Calculations on Na2In2GeSe6 [Cc] with PBE0 yield a theoretical least direct gap of 3.16 eV. As measured, Na2In2GeSe6 (Cc) has a band gap of 2.47 eV (monoclinic).

Calculations on skutterudite cobalt triarsenide (r2SCAN-optimized structure) with LC-ωPBE yield a theoretical least direct gap of 4.58 eV. Experiment gives it a band gap of 0.25 eV (thermal gap, approximate).

With PBEsol-1/2, we obtain for scheelite-type barium molybdate [I4$_{1}$/a] (r2SCAN-optimized structure) a theoretical least direct gap of 5.29 eV. Measurements on it find an optical gap of 4.3 eV (scheelite, powder, solid-state synthesis at 900 C, crystallite size 154 nm, UV-Vis absorption).

With G₀W₀@HSE06, we obtain for GaBa$_{2}$Se$_{4}$ [P2$_{1}$/c] (geometry optimized at the r²SCAN+rVV10 level) a theoretical least direct gap of 2.71 eV. Measurements on it find a band gap of 1.63 eV (UV/vis/NIR diffuse reflectance).

Calculations on marcasite-type ruthenium diarsenide [Pnnm] (r2SCAN-optimized structure) with G₀W₀@r²SCAN, plus r²SCAN's shift by spin-orbit coupling yield a theoretical least direct gap of 1.11 eV.

With vdW-DF2, we obtain for antifluorite K2Se [Fm-3m] a theoretical least direct gap of 1.85 eV.

Calculations on NaB15 [Imma] (on the HSE06 structure) with G₀W₀@HSE06 yield a theoretical least direct gap of 0.87 eV.

Calculations on Ruddlesden–Popper Ti$_{2}$Sr$_{3}$O$_{7}$ (r2SCAN-optimized structure) with r²SCAN0 yield a theoretical least direct gap of 4.77 eV.